NbSiW (space group #189) by PET-OMat-S (machine-learned potential) (remark: without LO-TO splitting) => highest zone-center phonon frequency 463 cm⁻¹
CdS₄Sc₂ (space group #5) by r²SCAN => computed band gap 2.64 eV [expt.: CdS4Sc2 (spinel, Fd-3m): band gap 2.3 eV]
Pb₃Si (space group #115) by SevenNet-0 (machine-learned potential) (remark: doubtful: it relaxed to a cell whose proportions differ from the given one's by over 8%) => lowest optical phonon at the zone centre (negative if imaginary) 25.41 cm⁻¹
ordered Mg₀.₂Zn₀.₈S (space group #119) by LDA (remark: doubtful; without LO-TO splitting) => highest zone-center phonon frequency 430 cm⁻¹
MnNiV₂ (space group #123) by SevenNet-l3i5 (machine-learned potential) => elastic constant C44 51.88 GPa, Poisson's ratio (Hill average) 0.371, longitudinal speed of sound in a polycrystal 5.620 km/s, transverse speed of sound in a polycrystal 2.541 km/s, elastic Debye temperature 368.6 K
GaInS₃ (space group #12), +2% biaxial strain parallel to (100), zero out-of-plane strain by PBE0@PBE => computed smallest direct gap 1.993 eV [expt.: unstrained GaInS3 (P61): band gap 2.73 eV (imaging spectroscopic ellipsometry)]
Pt8Ge3Si (space group Pmm2) by PBEsol => formation energy -0.30 eV per atom
CIn₂Mn₆N (space group #123), under biaxial strain of -1% in the (001) plane by PBEsol => net magnetic moment 0.76 μB per atom
nisbite (NiSb₂) by LDA => density of states within about 0.2 eV of the Fermi level 0.421 states/eV per atom
InN by PBEsol => lattice constant a 3.532 Å, lattice constant c 5.707 Å, density 6.940 g/cm³, mean distance to the nearest neighbour 2.153 Å, shortest distance from N to its first shell of neighbours 2.153 Å, longest distance from N to its first shell of neighbours 2.162 Å [expt.: a = 3.548 Å (hexagonal), density 6.88 g/cm³ (hexagonal, 298 K)]
TiSiO4 (space group Pmc21) by PBEsol => bulk modulus 15 GPa
ordered AlAs₀.₅Sb₀.₅ (space group #156) by r²SCAN => formation energy -0.39 eV per atom
ordered Si₀.₇₅Sn₀.₂₅ (space group #115), under biaxial strain of -1.6% in the (001) plane by LDA => volume 22.3 Å³ per atom
CsMn2P2 (space group I4/mmm) by PBE => density of states within about 0.2 eV of the Fermi level 0.651 states/eV per atom, spin polarisation near the Fermi level -67.68 %, largest spin moment on one atom 1.778 μB [expt.: ordered moment 2.94 μB (for Mn, at 3.5 K, by neutron diffraction, on a powder)]
In4AlGa3P6As2 (space group Pm), -2.4% biaxial strain in the (001) plane by HSE06@PBE => computed band gap 0.85 eV
ordered In₀.₆Ga₀.₂Al₀.₂P (space group #44), under +3.6% shear between [100] and [010] by AM05 => mean electron effective mass 0.11 electron masses